Simulation summary

Within r2SCAN+rVV10, triclinic C₉H₅N (space group P1̄) (-0.75% (001) biaxial strain) is found to have a volume per atom of 10.6 A^3/atom. Measurements on unstrained C9H5N (P-1) find a volume of 11.57 Å³/atom (173 K, diffraction).
monoclinic Sn₂PtS₆ (space group C2/m) (-0.5% (001) biaxial strain) was studied in DD-r2SCANH, where its calculated E_gap equals 2.38 eV.
Within PBEsol+DMFT, NiCo6Ge (space group P-6m2) is found to have a maximum dynamically screened moment of a d shell in the paramagnetic state of 0.657 Bohr magnetons, a highest instantaneous on-site magnetic moment of the d electrons of 1.556 Bohr magnetons and a quasiparticle mass enhancement of 2.051.
rhombohedral Sn₃Si₃C₈ (space group R3m) (at 6 gigapascals) was studied in LAK, where its electronic DOS in a window of about ±0.4 eV centered on the Fermi energy equals 0.030 states/eV per atom.
HfTiGe2O8 (space group Imm2) (-0.75% biaxial strain in the (001) plane) was studied in DFT (PBEsol), where its volume per atom equals 10.4 A^3/atom.
CoPt5 (space group C2/m) was studied in r2SCAN meta-GGA, where its magnetization M equals 0.63 μ_B/atom.
Within PBEsol+DMFT, rhombohedral CaFeSb₂O₆ (space group R3) is found to have a maximum dynamically screened moment of a d shell in the paramagnetic state of 3.854 Bohr magnetons and a highest instantaneous on-site magnetic moment of the d electrons of 3.875 Bohr magnetons.
orthorhombic Ca₃PSb (space group Pmmn) was studied in r2SCAN meta-GGA, where its directional harmonic mean hole mass ⟨1/m_h*⟩⁻¹ equals 0.490 m_0 and its median energy of optical transitions equals 3.540 eV.
rhombohedral CrNiF₆ (space group R3̄) was studied in r2SCAN meta-GGA, where its cell length a equals 4.900 angstrom, its length of lattice vector c equals 13.16 angstrom, its volumetric mass density equals 4.089 g/cm^3 and its average nearest-neighbor distance equals 1.851 angstrom.
tetragonal Sc₃Cu₂Cd (space group P4/mmm) was studied in r2SCAN meta-GGA, where its volumetric mass density equals 5.584 g/cm^3, its average nearest-neighbor distance equals 2.842 angstrom, its cell length a equals 3.268 angstrom, its length of lattice vector c equals 10.42 angstrom and its mean bond length between the Cd site and its 8 nearest neighbours equals 3.076 angstrom.
tetragonal Sc₃Ni₂Ag (space group P4/mmm) (+1.2% (100) biaxial strain) was studied in r2SCAN meta-GGA, where its calculated E_gap equals 0.00 eV.
orthorhombic ZnGa₅ (space group Cmmm) was studied in r2SCAN meta-GGA, where its calculated E_gap equals 0.00 eV.
trigonal AlAgMo₂O₈ (space group P3̄m1) (fixed ScAgMo₂O₈ cell) was studied in r2SCAN+rVV10, where its calculated E_gap equals 3.36 eV.
Within rVV10, monoclinic C₂H₁₆Ga₉N (space group P2₁) (remark: doubtful) is found to have a directional harmonic mean hole mass ⟨1/m_h*⟩⁻¹ of 1.337 m_0.
trigonal Ti₂WPt₃ (space group P3m1) (at 3 gigapascals) was studied in DFT (PBEsol), where its volume per atom equals 15.1 A^3/atom.
Within HSE06 hybrid DFT, trirutile-type MgTa₂O₆ (uniaxial [110] strain of -3%) is found to have a strain averaged over the two transverse directions of 0.446 %.
Within HSE06 hybrid DFT, monoclinic Ca₂CoNi₃ (space group C2/m) (uniaxial [010] strain of +1.2%) is found to have an electronic DOS in a window of about ±0.4 eV centered on the Fermi energy of 0.325 states/eV per atom, a spin polarization near E_F of -19.23 % and a maximum spin magnetic moment on a single atom of 1.915 Bohr magnetons.
tetragonal Fe₃Co₃Ni (space group I4mm) (-1.2% (110) biaxial strain) was studied in SevenNet-l3i5 (machine-learned potential) (remark: doubtful: it relaxed to a cell whose proportions differ from the given one's by over 8%), where its volume per atom equals 11.3 A^3/atom.
cubic NaCaAs (space group F4̄3m) was studied in DFT (PBEsol), where its median energy of optical transitions equals 3.865 eV.
Within HSE06 hybrid DFT, triclinic TiTeSe₄O₁₂ (space group P1̄) is found to have a calculated smallest valence-to-conduction band gap at the same k-point of 3.102 eV.
Mo3Fe (space group Pm-3n) (on the lattice of V3Fe) was studied in r2SCAN meta-GGA, where its bulk elastic modulus equals 494 GPa.
tetragonal SrAu₅Zn (space group I4̄m2) was studied in HSE06 hybrid DFT (remark: doubtful: it includes the strain energy of another functional's geometry), where its formation enthalpy equals -0.41 eV/atom.
hexagonal Nb₆FeSb₂ (space group P6̄2m) was studied in HSE06 hybrid DFT, where its calculated E_gap equals 0.00 eV.
tetragonal Ag₂Bi₂O₂SSe (space group P4mm) was studied in TASK, where its effective mass of electrons equals 0.26 m_0.